When a Hg dopant on a Ga site in GaCoRuGe (space group F-43m, #216) (1/8 substitution) is calculated with HSE03, the average DOS within approximately ±0.4 eV of the Fermi level is 0.268 states/eV per atom.

We ran HSE06 on Ca2Sc2AlSe6 (space group C2/m) and found that its E_form is -1.8 eV atom⁻¹.

When Nb2BaO6 (space group Pbam, #55) is calculated with HSE06, the calculated E_g^dir is 4.719 eV. When Nb2BaO6 (C2221) is measured, the band gap is 3.84 eV (powder, diffuse reflectance).

When a (110)-oriented surface of Al3Fe4Ta (space group P4/mmm, #123) (8.3 Å thick) is calculated with HSE06, the net spin moment is 1.1 μ_B/atom.

We ran r²SCAN on Sn2MgAs2 (space group R-3m, #166) and found that its lattice parameter a is 4.054 angstrom, its c is 25.43 angstrom, its mass per unit volume is 5.664 g cm⁻³, its ⟨d_NN⟩ is 2.780 angstrom and its min. internuclear distance is 2.764 angstrom.

We ran GGA-PBEsol on a (110)-oriented surface of L21 AlCo2Ti (4.1 Å thick) and found that its net spin moment is 0.0 μ_B/atom.

When a (010)-oriented surface of GaCuBeSe3 (space group Cm, #8) (7.7 Å thick) is calculated with HSE06, the calculated band gap is 2.6 eV.

We ran HSE06 on a (001)-oriented surface of WNiO4 (space group P21/c, #14) (7.5 Å thick) (remark: doubtful: the cell's symmetry or starting geometry may have kept it from a lower structure) and found that its conduction band minimum below the vacuum level is 4.6 eV.

When an atomically thin sheet of ε-InSe (1L) is calculated with PBEsol+D3(BJ), the CBM effective mass is 0.17 m0.

We ran GGA-PBEsol on Ti2GaGe3 (space group Pm) and found that its average DOS within approximately ±0.4 eV of the Fermi level is 0.344 states/eV per atom.

We ran PET-OMat-S (machine-learned potential) on a neutral vacancy on the Zn sublattice (site 2 of 7) in Zn7HgSeTe7 (space group Pm, #6) (32-site supercell, all Δμ = 0 relative to the elemental phases) and found that its defect formation enthalpy ΔH_f is 2.0 eV.

We ran r2SCAN+SOC on a neutral Zr vacancy in Sc3ZrSn2 (space group P-4m2) (24-atom cell, from the pure elements) and found that its defect formation enthalpy ΔH_f is 1.5 eV.

We ran r2SCAN+SOC on a (11-20)-oriented surface of Zn4HgSeTe4 (space group R3m, #160) (8.6 Å thick) (remark: doubtful: it includes the strain energy of another functional's geometry) and found that its surface energy per unit area is 0.2 J/m².

We ran GGA-PBEsol on MnHf2Ba3O9 (space group P-3m1, #164) (remark: doubtful) and found that its CBM effective mass is 0.97 m0.

When a (11-20)-oriented surface of CaGeO3 (space group R-3, #148) (7.7 Å thick) is calculated with GGA-PBEsol, the VBM depth below vacuum is 6.1 eV.

We ran LDA on a (11-20)-oriented surface of Sn2Pd3Sc2 (space group R3m, #160) (11.3 Å thick) and found that its calculated band gap is 0.0 eV.